Calculated properties

ordered Hf0.5Zr0.5W2 (F-43m) | r2SCAN | shear modulus μ 97 GPa | elastic modulus 255 GPa
strontium borophosphate (SrBPO5) (P3121) | r2SCAN | shear modulus μ 60 GPa | elastic modulus 149 GPa
Nb2AlB6 (P6/mmm) | r2SCAN+rVV10 | shear modulus μ 165 GPa | elastic modulus 406 GPa
CsRbSnS3 (C2/m) | r2SCAN+rVV10 | shear modulus μ 7 GPa | elastic modulus 19 GPa
Nb4GaC2 (P63/mmc) | r2SCAN | shear modulus μ 116 GPa | elastic modulus 293 GPa
Hf3AlN (Cmcm) | r2SCAN | shear modulus μ 107 GPa | elastic modulus 264 GPa; vs measured: Hf3AlN (phase not stated): shear modulus 100 GPa (ceramic), Young's modulus 246 GPa (ceramic)
AlVMoO7 (Pnma) | r2SCAN+U | shear modulus μ 41 GPa | elastic modulus 106 GPa
δ-AuSn | r2SCAN | shear modulus μ 23 GPa | elastic modulus 64 GPa; vs measured: Young's modulus 87 GPa (δ, bulk specimen, nanoindentation)
alpha-Y2Si2O7 (P-1) | r2SCAN | shear modulus μ 52 GPa | elastic modulus 134 GPa; vs measured: Y2Si2O7 (C2/m): shear modulus 65 GPa; Y2Si2O7 (beta (type C), C2/m): Young's modulus 188 GPa (ceramic, 300 K, nanoindentation)
BaCaMgP2 (P3m1) | r2SCAN | shear modulus μ 28 GPa | elastic modulus 70 GPa
CdI2-type nickel dioxide | r2SCAN+U | shear modulus μ 43 GPa | elastic modulus 106 GPa
CrMnB2 (Amm2) | r2SCAN | shear modulus μ 214 GPa | elastic modulus 503 GPa
FeRh3Al4 (P4/mmm) | r2SCAN | shear modulus μ 111 GPa | elastic modulus 279 GPa
inverse spinel FeGa2O4 (Imma) | r2SCAN | shear modulus μ 73 GPa | elastic modulus 195 GPa
BaCaAg3 (Cmcm) | r2SCAN | shear modulus μ 16 GPa | elastic modulus 41 GPa
AlCrCl6 (C2) | r2SCAN+U+rVV10 | shear modulus μ 14 GPa | elastic modulus 36 GPa
PrNi2B2C (I4/mmm) | r2SCAN | shear modulus μ 75 GPa | elastic modulus 197 GPa
Y3Al2Sn2 (Immm) | r2SCAN+rVV10 | shear modulus μ 48 GPa | elastic modulus 118 GPa
Ag2HgSiTe2Se2 (C2) | r2SCAN+rVV10 | shear modulus μ 12 GPa | elastic modulus 32 GPa
SrCu4Sn2 (I4/mcm) | r2SCAN | shear modulus μ 36 GPa | elastic modulus 95 GPa
Ba2SnBi2 (Immm) | r2SCAN+rVV10 | shear modulus μ 19 GPa | elastic modulus 48 GPa
Mn3Se2S4 (P3m1) | r2SCAN | shear modulus μ 17 GPa | elastic modulus 42 GPa
LaPdSiH (P-6m2) | r2SCAN | shear modulus μ 48 GPa | elastic modulus 125 GPa
Zr3SnO8 (P1) | r2SCAN | shear modulus μ 86 GPa | elastic modulus 226 GPa
HfMn6GaSn5 (P-6m2) | r2SCAN | shear modulus μ 55 GPa | elastic modulus 130 GPa
Cs2LiAl3F12 (R-3m) | r2SCAN | shear modulus μ 34 GPa | elastic modulus 86 GPa
Sr3Ga4 (Immm) | r2SCAN | shear modulus μ 24 GPa | elastic modulus 59 GPa
Cu3ScO6 (Cmmm) | r2SCAN+U | shear modulus μ 79 GPa | elastic modulus 208 GPa
Y2HfO5 (Cmcm) | r2SCAN+rVV10 | shear modulus μ 50 GPa | elastic modulus 135 GPa
Y2CoIn8 (P4/mmm) | r2SCAN | shear modulus μ 36 GPa | elastic modulus 91 GPa
CaAg2GeSe4 (I222) | r2SCAN+rVV10 | shear modulus μ 11 GPa | elastic modulus 30 GPa
Na3BiMg2O6 (C2/m) | r2SCAN+rVV10 | shear modulus μ 72 GPa | elastic modulus 175 GPa